## gamma-lithium metaaluminate, (001) facet, 7.8 Å thick
PBE0@PBE results
computed minimum direct band gap: 6.221 eV

## InGaSe₂ in P3̄m1
LDA results
computed minimum direct band gap: 0.214 eV

## Pb₅S₃SeTe in R3m, (112̄0) facet, 6.4 Å thick
GGA-PBE results
computed minimum direct band gap: 0.796 eV

## SnGeO₄ in P2₁/c, (001) facet, 4.9 Å thick
RPBE results
computed minimum direct band gap: 1.159 eV

## Ga₂AlAs₂Sb in P3m1, (112̄0) facet, 8.4 Å thick
GGA-PBE results
computed minimum direct band gap: 1.102 eV

## lithium aluminum disulfide in P3m1, (112̄0) facet, 5.6 Å thick
GGA-PBE results
computed minimum direct band gap: 2.963 eV

## bismuth selenide iodide in Pnma, (010) facet, 8.4 Å thick
HSE results
computed minimum direct band gap: 2.485 eV
lab value: BiSeI (Pnma): smallest direct gap = 1.39 eV (film, room-temperature photoluminescence peak)

## CsReN₂F₂ in C2/c
GGA-PBE results
computed minimum direct band gap: 1.210 eV

## CaMoO4 in I41/a, (001) surface, 8.3 Å film
LDA results
computed minimum direct band gap: 3.364 eV
lab value: bulk CaMoO4 (tetragonal scheelite, I41/a): band gap = 3.79 eV (powder, UV-vis diffuse reflectance)

## SiGeO4 in P-421m, (100) surface, 4.4 Å film
HSE06@PBE results
computed minimum direct band gap: 5.633 eV

## MoAsBr in R3m, sheet, 1 layer
HSE06@PBE results
computed minimum direct band gap: 1.467 eV

## AuPS4 in I-4, (100) surface, 16.4 Å film
HSEsol results
computed minimum direct band gap: 0.857 eV